Computed values

Ni$_9$AgAu$_2$C$_3$ in P$\bar{3}$m1 by PBEsol -> density 10.86 g/cm³, mean distance to the nearest neighbour 2.048 Å, lattice constant a 5.356 Å, lattice constant c 6.563 Å, mean distance from Au to its 12 nearest neighbours 2.676 Å, mean distance from Ag to its 12 nearest neighbours 2.684 Å
Be$_4$Si$_4$SbNAs$_6$ in P1 by r2SCAN -> density 4.223 g/cm³, mean distance to the nearest neighbour 2.124 Å, lattice constant a 6.366 Å, lattice constant b 6.395 Å, lattice constant c 7.476 Å, mean distance from N to its 4 nearest neighbours 1.879 Å
orthorhombic TiNiSi in Pnma by r2SCAN -> density 5.744 g/cm³, mean distance to the nearest neighbour 2.385 Å, lattice constant a 6.131 Å, lattice constant b 3.644 Å, lattice constant c 6.970 Å, mean distance from Ni to its 4 nearest neighbours 2.315 Å [measured: a = 6.139 Å (powder, Guinier X-ray diffraction, on the paper's own axes)]
TlInCuCl$_2$Br$_2$ in Cmcm by PBEsol -> density 5.769 g/cm³, mean distance to the nearest neighbour 2.649 Å, lattice constant a 6.647 Å, lattice constant b 15.92 Å, lattice constant c 6.673 Å, mean distance from Tl to its 9 nearest neighbours 3.278 Å